Calculated properties

Compound & Symmetry & Case & measured & Functional & Remark & Result \\
\hline
CsAu2PSe4 & I222 & at 1.5 GPa & - & evGW0@r2SCAN & - & theoretical direct band gap 2.591 eV \\
tetragonal K$_{2}$Ca$_{2}$PAs & P4mm, no. 99 & - & - & vdW-DF3-opt1 & - & theoretical direct band gap 1.710 eV \\
CuAu-ordered GaAlN$_{2}$ & - & strained +3.38% in shear between [100] and [001] & - & PBEsol & - & theoretical direct band gap 2.700 eV \\
defect stannite ZnIn2Se4 & I-42m & - & ZnIn2Se4 (I-42m): band gap = 1.82 eV (film, 293 K, optical absorption) & LDA & - & theoretical direct band gap 0.695 eV \\
trigonal Ga$_{4}$Al$_{2}$As$_{3}$P$_{3}$ & P3m1, no. 156 & - & - & HSE06 & - & theoretical direct band gap 1.819 eV; orientationally averaged effective hole mass (harmonic average) 0.270 m_0 \\
tetragonal AgCd$_{2}$InS$_{4}$ & I$\bar{4}$2m, no. 121 & at a pressure of 3 GPa & - & r2SCAN+rVV10 & - & theoretical direct band gap 1.154 eV \\
Li2TaNbO6 & Amm2 & +1% biaxial strain in the (001) plane, other dimensions held & - & revPBE0+SOC & - & theoretical direct band gap 5.908 eV \\
trigonal In$_{3}$Ga$_{2}$AlSb$_{6}$ & P3m1, no. 156 & - & - & HSE06 & - & theoretical direct band gap 0.266 eV \\
orthorhombic SbNbO$_{4}$ & Cmc2$_{1}$, no. 36 & +0.8% (001) biaxial strain & unstrained SbNbO4 (Pna21): band gap = 3.1 eV (powder, diffuse reflectance) & HSE06 & - & theoretical direct band gap 3.598 eV; energy relative to the unstrained structure 1.259 meV atom⁻¹; average in-plane normal stress (+ tensile, − compressive) 1.777 GPa \\
trigonal potassium indium double tungstate & P$\bar{3}$m1, no. 164 & - & - & GW (G0W0@r2SCAN) & - & theoretical direct band gap 7.042 eV \\
rhombohedral CaPbTe$_{2}$ & R$\bar{3}$m, no. 166 & - & - & HSE06 & - & theoretical direct band gap 2.043 eV \\
orthorhombic Ca$_{2}$ZnAsSb & Cmc2$_{1}$, no. 36 & - & - & r2SCAN & - & theoretical direct band gap 0.895 eV \\
F & P63/m & at 1 GPa & - & GW (G0W0@PBEsol) & - & theoretical direct band gap 10.66 eV \\
cubic GeSi$_{5}$N$_{8}$ & F$\bar{4}$3m, no. 216 & ε = +1.6% along [111], all other strain components zero & - & HSE06 & - & theoretical direct band gap 4.755 eV; energy relative to the unstrained structure 5.064 meV atom⁻¹; axial stress under uniaxial loading (tensile positive) 11.88 GPa \\
LiAlSe2 & P-3m1 & on the lattice of LiAlS2 & unstrained LiAlSe2 (Pna21): band gap = 3.6 eV (powder, optical band gap) & HSE06 & - & theoretical direct band gap 3.701 eV \\
cubic Mg$_{4}$GaNbO$_{8}$ & F$\bar{4}$3m, no. 216 & - & - & HSE06 & - & theoretical direct band gap 5.124 eV \\
monoclinic Na$_{2}$ZnSnSeTe$_{3}$ & Cm, no. 8 & - & - & optB88-vdW & doubtful: the gap is so narrow that the bands may be crossed or inverted & theoretical direct band gap 0.234 eV \\
tetragonal AgGaGeSe$_{4}$ & I$\bar{4}$, no. 82 & +2.4% uniaxial strain parallel to [100] & unstrained Ag0.5Ga0.5Ge0.5Se2 (alloy, I-42d): band gap = 1.86 eV & ωB97X & - & theoretical direct band gap 6.471 eV; energy relative to the unstrained structure 1.650 meV atom⁻¹; axial stress under uniaxial loading (tensile positive) 0.901 GPa \\
Ge2STe & R3m & at 4 GPa & - & HSE06 & - & theoretical direct band gap 0.584 eV \\
trigonal AlB$_{7}$N$_{8}$ & P3m1, no. 156 & +1% (0001) biaxial strain & - & GFN1-xTB (tight binding) & - & theoretical direct band gap 0.947 eV \\
monoclinic Cu$_{2}$B$_{2}$S$_{3}$Se & C2, no. 5 & +1% (001) biaxial strain & - & r2SCAN & - & theoretical direct band gap 1.833 eV \\
orthorhombic calcium indium sulfide & Cccm, no. 66 & - & CaIn2S4 (Fd-3m): optical gap = 2.03 eV (powder, direct, hydrothermal microspheres, UV-Vis DRS Tauc plot) & HSE06 & - & theoretical direct band gap 3.266 eV \\
pyrite-type lead(IV) oxide & - & - & - & HISS & - & theoretical direct band gap 0.849 eV \\
cubic Cs$_{3}$RbAu$_{4}$ & Pm$\bar{3}$m, no. 221 & - & - & PBEsol+D3 & - & theoretical direct band gap 0.861 eV \\
monoclinic BeCd$_{2}$Te$_{3}$ & Cc, no. 9 & - & - & LDA & - & theoretical direct band gap 1.265 eV \\
KCuCl2 & I-42d & -0.75% biaxial strain in the (001) plane & - & HSE06 & - & theoretical direct band gap 3.085 eV \\
orthorhombic MgY$_{2}$O$_{4}$ & Cmce, no. 64 & - & - & r2SCAN & - & theoretical direct band gap 4.642 eV \\
cubic TiRuAl$_{2}$ & F$\bar{4}$3m, no. 216 & +2.4% (001) biaxial strain & - & PBE0 & - & theoretical direct band gap 1.666 eV \\
tetragonal aluminium arsenate & I4$_{1}$/amd, no. 141 & - & - & r2SCAN & - & theoretical direct band gap 3.736 eV \\
tetragonal Li$_{2}$InAlSe$_{4}$ & I$\bar{4}$, no. 82 & - & - & HSE06 & - & theoretical direct band gap 3.202 eV \\
tetragonal AgCuIn$_{2}$Te$_{4}$ & I$\bar{4}$2m, no. 121 & +2% (001) biaxial strain & - & HSE06 & - & theoretical direct band gap 0.586 eV; energy relative to the unstrained structure 4.054 meV atom⁻¹; average in-plane normal stress (+ tensile, − compressive) 0.990 GPa \\
orthorhombic RbH$_{2}$I & Pmmn, no. 59 & - & - & SCAN+rVV10 & - & theoretical direct band gap 4.924 eV \\